Calculated properties

β-MoB2 [R-3m] by r2SCAN meta-GGA -> cell length a 3.016 Å, cell length c 20.89 Å; vs experiment: a = 3.012, c = 20.94 Å (powder XRD)
orthorhombic ordered Sn<sub>0.5</sub>Si<sub>0.5</sub>O<sub>2</sub> [Cmmm] by DFT-LDA -> cell length a 6.218 Å, unit cell dimension b 6.372 Å, cell length c 2.931 Å, theoretical density 6.027 g/cc, average nearest-neighbor distance 1.822 Å, average distance between Si and its 6 nearest neighbours 1.815 Å
Cd3SeTe2 [Cm] by DFT (PBE) -> cell length a 7.925 Å, unit cell dimension b 13.76 Å, cell length c 4.584 Å
Ni [Fm-3m] by DFT (PBEsol) -> cell length a 3.462 Å, theoretical density 9.399 g/cc, average nearest-neighbor distance 2.448 Å, average distance between Ni and its 12 nearest neighbours 2.448 Å; vs experiment: a = 3.524 Å (fcc), density 8.902 g/cm³ (99.95% pure)